Task: estimate the GGA-PBEsol result for Sn3Hf3N8 (space group R-3m) (keeping the Hf3Ge3N8 lattice).
Answer: calculated minimum direct energy gap 0.486 eV

Q: What does HSE give for CsHgBr3 (space group P63mc)?
A: The calculated minimum direct energy gap is 2.562 eV.
In the lab, CsHgBr3 (trigonal noncentrosymmetric, P32) shows a band gap of 3.0 eV (powder, UV-vis diffuse reflectance).

Task: estimate the PET-OMat-S (machine-learned potential) result for ZrSc2Ba (space group P-6m2).
Answer: Voigt–Reuss–Hill shear modulus 11.39 GPa, Hill-averaged Young's modulus 30.99 GPa, C11 68.73 GPa, C12 33.81 GPa, C13 17.33 GPa and C33 61.75 GPa

Task: estimate the GGA-PBE result for Al2YScO6 (space group P4/mmm) (remark: doubtful: it includes the strain energy of another functional's geometry).
Answer: E_form -3.0 eV atom⁻¹

Q: What does SCAN give for hcp zinc (space group P63/mmc)?
A: The cell volume per atom is 14 Å3/atom.
Experimentally, Zn (P63/mmc) has a volume of 15.21 Å³/atom (diffraction).

Q: What does r²SCAN give for NbVSiN (space group R3m) (under 3 GPa)?
A: The lattice parameter along the a axis is 2.966 Å, the lattice parameter c is 19.46 Å, the D_calc is 6.250 g/cc, the mean nearest-neighbour (NN) spacing is 2.187 Å, the minimum first-shell coordination distance d_min of V is 1.966 Å and the first-shell V bond distance (max.) is 1.966 Å.

Task: estimate the GGA-PBE result for B5P2As2Sb (space group I-4m2).
Answer: conduction-band effective mass 0.35 m_e

Task: estimate the GGA-PBE result for Ga2Al3N5 (space group I-4m2) (at 6 GPa).
Answer: conduction-band effective mass 0.26 m_e

Q: What does DFT-LDA give for MoZrS4 (space group P-6m2) (remark: doubtful)?
A: The electronic DOS in a window of about ±0.2 eV centered on the Fermi energy is 0.191 states/eV per atom.

Q: What does DFT-LDA give for AlMnLa2O6 (space group P4/mmm)?
A: The magnetic moment per atom is 0.3 μB/atom.

Q: What does r²SCAN give for YHf2Zr (space group Pmm2) (+3.6% uniaxial strain along [001], other dimensions held) (remark: without LO-TO splitting)?
A: The ω_max(Γ) is 160 1/cm.

Q: What does PET-OMat-S (machine-learned potential) give for AlCu2Ni (space group Cmmm)?
A: The cell volume per atom is 12 Å3/atom.

Task: estimate the PET-OMat-S (machine-learned potential) result for In3GaAlN5 (space group R3m) (remark: without LO-TO splitting).
Answer: ω_max(Γ) 736 1/cm

Q: What does GGA-PBEsol give for AlGaAsSb (space group P3m1)?
A: The bulk elastic modulus is 61 GPa.

Q: What does GGA-PBE give for PbAu2Sb2 (space group Cmcm)?
A: The electronic DOS in a window of about ±0.2 eV centered on the Fermi energy is 0.534 states/eV per atom.

Q: What does GGA-PBEsol give for cubic LaAlO3 (space group Pm-3m) (+2.4% biaxial strain in the (111) plane, other dimensions held)?
A: The calculated bandgap energy is 3.3 eV.
As measured, unstrained LaAlO3 (perovskite) has a band gap of 5.6 eV (d-state bandgap).

Q: What does rVV10 give for PdSe2 (palladium diselenide) (space group Pa-3) (input geometry: Pbca)?
A: The electronic DOS in a window of about ±0.4 eV centered on the Fermi energy is 0.589 states/eV per atom, the Voigt–Reuss–Hill shear modulus is 17.00 GPa, the Hill-averaged Young's modulus is 47.72 GPa, the C11 is 97.30 GPa, the C12 is 75.23 GPa and the C44 is 22.72 GPa.

Q: What does GGA-PBE give for Zr3HfS8 (space group P-4m2) (remark: without LO-TO splitting)?
A: The ω_max(Γ) is 364 1/cm.

Q: What does DFT-LDA give for Cu2LaSi2 (space group I4/mmm) (+3% [110] uniaxial strain)?
A: The electronic DOS in a window of about ±0.2 eV centered on the Fermi energy is 0.296 states/eV per atom, the E_strain is 6.626 meV atom⁻¹ and the longitudinal stress in uniaxial tension (+) or compression (−) is 4.040 GPa.

Q: What does GGA-PBE give for SnEuN2 (space group P3m1) (+1.6% equibiaxial strain in (0001)) (remark: doubtful)?
A: The spin polarization near EF is 87.67 %.

Task: estimate the r2SCAN+rVV10 result for cubic lead hafnate (space group Pm-3m).
Answer: conduction-band effective mass 0.28 m_e

Q: What does PET-OMat-S (machine-learned potential) give for Cs2LiSbCl6 (space group P4/mmm)?
A: The C44 is 6.06 GPa.

Q: What does r²SCAN give for Te (tellurium) (space group Pm-3m) (under 4 GPa)?
A: The electronic DOS in a window of about ±0.4 eV centered on the Fermi energy is 0.508 states/eV per atom.

Task: estimate the PET-OMAD-S+D3(BJ) (machine-learned potential) result for ScTaO4 (space group P-4m2) (at 2.5 GPa).
Answer: cell volume per atom 10 Å3/atom